HISS predicts that tetragonal MgCaTe2 in P4/mmm has a theoretical band gap of 1.12 eV.
GW (G₀W₀@r2SCAN) predicts that rhombohedral ordered Cd0.25Zn0.75Se in R3m (-2.4% biaxial strain in the (11-20) plane) has a theoretical smallest direct gap of 2.033 eV. In experiments on Cd0.25Zn0.75Se (alloy, F-43m), the band gap is 2.46 eV (film, 15 K, photoluminescence).
revPBE0 gives zinc-blende ZnSe (+2% biaxial strain in the (110) plane) a theoretical smallest direct gap of 2.918 eV. When ZnSe (F-43m) is measured, the band gap is 2.7 eV (p-type).
PET-OMat-S (machine-learned potential) predicts that rhombohedral AlBN2 in R3m has a volume of 8.3 Å³/atom.